Simulation summary

compound  symmetry  case  functional  remark  result  experiment
rock-salt SnS  -  -  GGA-PBEsol  -  Hill shear modulus 34.66 GPa; Young's modulus (Voigt–Reuss–Hill average) 87.62 GPa; C11 158.0 GPa; C12 13.86 GPa; C44 20.21 GPa; Hill-averaged Poisson ratio 0.264  SnS (Pnma): shear modulus = 23.11 GPa (polycrystal, 97% dense, ultrasonic speeds), Young's modulus = 39.6 GPa (ultrasonic pulse echo), Poisson's ratio = 0.37 (ultrasonic pulse echo)
LuPtNiSi2  I4mm  -  MACE-MPA-0 (machine-learned potential)  -  Hill shear modulus 41.84 GPa; Young's modulus (Voigt–Reuss–Hill average) 114.8 GPa; C11 191.8 GPa; C12 120.2 GPa; C13 134.5 GPa; C33 182.4 GPa  -
ordered MgSn0.5Si0.5O3  R3  -  r²SCAN  -  Hill shear modulus 102.9 GPa; Young's modulus (Voigt–Reuss–Hill average) 258.5 GPa; C11 373.9 GPa; C12 142.7 GPa; C13 76.86 GPa  -
ordered ScGa0.5Al0.5O3  Cm  -  SevenNet-0 (machine-learned potential)  -  Hill shear modulus 58.57 GPa; Young's modulus (Voigt–Reuss–Hill average) 151.8 GPa; Hill-averaged Poisson ratio 0.296; longitudinal sound velocity v_l (polycrystalline) 7.014 km s⁻¹; transverse acoustic velocity v_T in polycrystalline form 3.776 km s⁻¹; Debye temperature (elastic) 557.3 K  -
Y4Pd4SiBi  P4/m  -  PET-OMAD-S (machine-learned potential)  -  Hill shear modulus 29.29 GPa; Young's modulus (Voigt–Reuss–Hill average) 79.39 GPa; C11 126.4 GPa; C12 69.93 GPa; C13 79.66 GPa; C33 111.7 GPa  -
2H-GaSb  -  -  MACE-MPA-0+D3(BJ) (machine-learned potential)  -  Hill shear modulus 26.97 GPa; Young's modulus (Voigt–Reuss–Hill average) 69.67 GPa; C11 92.03 GPa; C12 41.54 GPa; C13 29.34 GPa; C33 117.5 GPa  GaSb (F-43m): shear modulus = 34 GPa (polycrystal, 298 K); GaSb (zincblende, F-43m): Young's modulus = 88 GPa (isotropic polycrystal average)
fluorite-type PtAl2  Fm-3m  -  PET-MAD-S 1.6 (machine-learned potential)  -  Hill shear modulus 33.31 GPa; Young's modulus (Voigt–Reuss–Hill average) 91.86 GPa; C11 170.0 GPa; C12 104.6 GPa; C44 33.72 GPa; Hill-averaged Poisson ratio 0.379  -
Cu2ScGaO4  P-3m1  -  SevenNet-l3i5 (machine-learned potential)  -  Hill shear modulus 47.20 GPa; Young's modulus (Voigt–Reuss–Hill average) 127.8 GPa; C11 191.4 GPa; C12 82.45 GPa; C13 106.7 GPa; C33 432.2 GPa  -
BiRuFe2O6  R3  -  SevenNet-l3i5 (machine-learned potential)  -  Hill shear modulus 39.60 GPa; Young's modulus (Voigt–Reuss–Hill average) 108.4 GPa; C11 208.1 GPa; C12 125.8 GPa; C13 105.4 GPa; C33 163.6 GPa  -
W6PtAl  Pm-3  -  PET-OMat-S (machine-learned potential)  -  Hill shear modulus 108.2 GPa; Young's modulus (Voigt–Reuss–Hill average) 284.3 GPa; C11 475.4 GPa; C12 143.6 GPa; C44 80.74 GPa  -
Zn4SbB3O10  Cm  -  MACE-MPA-0 (machine-learned potential)  -  Hill shear modulus 26.93 GPa; Young's modulus (Voigt–Reuss–Hill average) 70.52 GPa; Hill-averaged Poisson ratio 0.309; longitudinal sound velocity v_l (polycrystalline) 4.713 km s⁻¹; transverse acoustic velocity v_T in polycrystalline form 2.477 km s⁻¹; Debye temperature (elastic) 359.2 K  -
MgSnO2  Pm  -  PBE+D3(BJ)  -  Hill shear modulus 19.88 GPa; Young's modulus (Voigt–Reuss–Hill average) 50.91 GPa; Hill-averaged Poisson ratio 0.280; longitudinal sound velocity v_l (polycrystalline) 3.899 km s⁻¹; transverse acoustic velocity v_T in polycrystalline form 2.155 km s⁻¹  -
ordered Hf0.5Ti0.5NbO4  Cmm2  -  MACE-MPA-0 (machine-learned potential)  -  Hill shear modulus 73.76 GPa; Young's modulus (Voigt–Reuss–Hill average) 196.6 GPa; Hill-averaged Poisson ratio 0.332; longitudinal sound velocity v_l (polycrystalline) 6.884 km s⁻¹; transverse acoustic velocity v_T in polycrystalline form 3.450 km s⁻¹; Debye temperature (elastic) 502.4 K  -
CrNbCN  R3m  -  PET-OMat-S (machine-learned potential)  -  Hill shear modulus 71.02 GPa; Young's modulus (Voigt–Reuss–Hill average) 195.0 GPa; C11 461.8 GPa; C12 187.7 GPa; C13 165.5 GPa; C33 363.2 GPa  -
ordered Cd0.5Zn0.5S0.875Se0.125  P3m1  -  Stillinger-Weber (force field)  -  Hill shear modulus 38.64 GPa; Young's modulus (Voigt–Reuss–Hill average) 98.96 GPa; C11 131.1 GPa; C12 48.89 GPa; C13 45.53 GPa; C33 134.8 GPa  -
InB5N5P  Cm  -  PET-MAD-S 1.6+D3(BJ) (machine-learned potential)  -  Hill shear modulus 49.06 GPa; Young's modulus (Voigt–Reuss–Hill average) 120.7 GPa  -
Sr6PbSnO2  P4/mmm  -  LDA  doubtful  Hill shear modulus 41.85 GPa; Young's modulus (Voigt–Reuss–Hill average) 99.65 GPa; C11 107.4 GPa; C12 27.28 GPa; C13 26.41 GPa; C33 108.3 GPa  -
ordered Cd0.75Zn0.25S0.75Se0.25  Pm  -  PET-MAD-S 1.6 (machine-learned potential)  -  Hill shear modulus 17.99 GPa; Young's modulus (Voigt–Reuss–Hill average) 49.11 GPa; Hill-averaged Poisson ratio 0.365; longitudinal sound velocity v_l (polycrystalline) 4.169 km s⁻¹; transverse acoustic velocity v_T in polycrystalline form 1.922 km s⁻¹; Debye temperature (elastic) 221.6 K  -
MgZr2O5  Cmcm  -  MACE-MPA-0 (machine-learned potential)  -  Hill shear modulus 53.40 GPa; Young's modulus (Voigt–Reuss–Hill average) 140.6 GPa; Hill-averaged Poisson ratio 0.316; longitudinal sound velocity v_l (polycrystalline) 6.848 km s⁻¹; transverse acoustic velocity v_T in polycrystalline form 3.550 km s⁻¹; Debye temperature (elastic) 490.3 K  -
PdZn3  P-6m2  on the lattice of PdAg3  LDA  -  Hill shear modulus 28.03 GPa; Young's modulus (Voigt–Reuss–Hill average) 70.18 GPa; C11 115.7 GPa; C12 45.42 GPa; C13 25.51 GPa; C33 48.64 GPa  -
ZnAg3  Cmmm  -  PET-MAD-S 1.6 (machine-learned potential)  -  Hill shear modulus 29.06 GPa; Young's modulus (Voigt–Reuss–Hill average) 78.27 GPa; Hill-averaged Poisson ratio 0.347; longitudinal sound velocity v_l (polycrystalline) 3.568 km s⁻¹; transverse acoustic velocity v_T in polycrystalline form 1.727 km s⁻¹; Debye temperature (elastic) 226.7 K  -
Hf3NbO8  Pm-3m  -  MACE-MPA-0 (machine-learned potential)  -  Hill shear modulus 104.4 GPa; Young's modulus (Voigt–Reuss–Hill average) 276.6 GPa; C11 580.4 GPa; C12 105.2 GPa; C44 55.72 GPa; Hill-averaged Poisson ratio 0.325  -
InAl2Sb3  P3m1  -  MACE-MPA-0 (machine-learned potential)  -  Hill shear modulus 21.52 GPa; Young's modulus (Voigt–Reuss–Hill average) 55.91 GPa; C11 79.30 GPa; C12 31.21 GPa; C13 27.20 GPa; C33 88.22 GPa  -
alpha-GeSe  Pnma  -  LDA  -  Hill shear modulus 25.32 GPa; Young's modulus (Voigt–Reuss–Hill average) 63.88 GPa; Hill-averaged Poisson ratio 0.261  -
cubic Mg2Ge  -  on the lattice of Mg2Si  r²SCAN  -  Hill shear modulus 51.04 GPa; Young's modulus (Voigt–Reuss–Hill average) 118.8 GPa; C11 128.7 GPa; C12 24.00 GPa; C44 50.20 GPa  unstrained Mg2Ge (Fm-3m): shear modulus = 46.9 GPa (single crystal, isotropic average of measured single-crystal elastic constants), C11 = 117.9 GPa, C12 = 23 GPa, C44 = 47 GPa (single crystal, 298 K, adiabatic)
HfTaC2  P-4m2  -  PET-OMat-S (machine-learned potential)  -  Hill shear modulus 60.51 GPa; Young's modulus (Voigt–Reuss–Hill average) 163.9 GPa; C11 279.6 GPa; C12 123.5 GPa; C13 157.6 GPa; C33 249.2 GPa  HfTaC2 (alloy, Fm-3m): Young's modulus = 549 GPa (95.7% dense)
Ta3W2C5  C2/m  -  PET-OMat-S (machine-learned potential)  -  Hill shear modulus 182.9 GPa; Young's modulus (Voigt–Reuss–Hill average) 460.4 GPa; Hill-averaged Poisson ratio 0.259; longitudinal sound velocity v_l (polycrystalline) 6.181 km s⁻¹; transverse acoustic velocity v_T in polycrystalline form 3.526 km s⁻¹; Debye temperature (elastic) 525.2 K  -
hexagonal diamond Si  P6_3/mmc  -  modified Tersoff (force field)  -  Hill shear modulus 65.06 GPa; Young's modulus (Voigt–Reuss–Hill average) 160.1 GPa; energy relative to the diamond cubic phase 0.000 meV per atom; Hill-averaged Poisson ratio 0.231; calculated Vickers hardness (empirical relation) 9.824 GPa; longitudinal sound velocity v_l (polycrystalline) 8.927 km s⁻¹  Si (Fd-3m): shear modulus = 66.6 GPa (isotropic aggregate from single-crystal elastic data), Vickers hardness = 12 GPa, longitudinal speed of sound = 8.4 km/s (298 K); Si (diamond cubic, Fd-3m): Poisson's ratio = 0.28 (300 K, (100) orientation); Si (phase not stated): Young's modulus = 165 GPa (melt-infiltrated phase in SiC/SiC composite matrix, nanoindentation)
trigonal Te  -  -  LDA  -  Hill shear modulus 25.10 GPa; Young's modulus (Voigt–Reuss–Hill average) 62.25 GPa; C11 59.66 GPa; C12 15.15 GPa; C13 35.79 GPa; C33 89.34 GPa  shear modulus = 16 GPa (trigonal), Young's modulus = 41 GPa, C11 = 32.7 GPa (single crystal, 295 K, sound velocity), C12 = 8.45 GPa (single crystal), C13 = 24.9 GPa (trigonal, single crystal, 298 K), C33 = 71.7 GPa (trigonal, single crystal, 298 K)
HfNbO4  Pc  -  SevenNet-l3i5 (machine-learned potential)  -  Hill shear modulus 73.31 GPa; Young's modulus (Voigt–Reuss–Hill average) 194.4 GPa; Hill-averaged Poisson ratio 0.326; longitudinal sound velocity v_l (polycrystalline) 5.843 km s⁻¹; transverse acoustic velocity v_T in polycrystalline form 2.970 km s⁻¹; Debye temperature (elastic) 443.3 K  -
In3PAs2  P3m1  -  PET-OMAD-S (machine-learned potential)  -  Hill shear modulus 26.40 GPa; Young's modulus (Voigt–Reuss–Hill average) 68.45 GPa; C11 98.26 GPa; C12 38.74 GPa; C13 31.52 GPa; C33 104.6 GPa  -
Co3Au3Al2  Fmmm  -  MACE-MPA-0 (machine-learned potential)  -  Hill shear modulus 57.06 GPa; Young's modulus (Voigt–Reuss–Hill average) 151.9 GPa  -